Calculated properties

We ran rev-vdW-DF2 on an isolated sheet of InSe (indium monoselenide) (R3m) (1 ML) and found that its conduction band minimum below the vacuum level is 4.5 eV. Experiment gives InSe (layered, R3m) an electron affinity of 4.45 eV (few layers).
When SiO2 (C2221) is calculated with PBE0@PBE, the computed bandgap energy is 8.3 eV. In experiments on SiO2 (hexagonal, P3121), the band gap is 8.9 eV (direct).
When the (010) surface of MgZnO2 (C2/m) (6.0 Å film) is calculated with rigid-ion Morse (force field), the surface energy γ is 2.0 J/m².
We ran PET-OMat-S+D3(BJ) (machine-learned potential) on InAlPAs (11-20) (R3m) (film thickness 6.1 Å) and found that its surface energy γ is 0.8 J/m².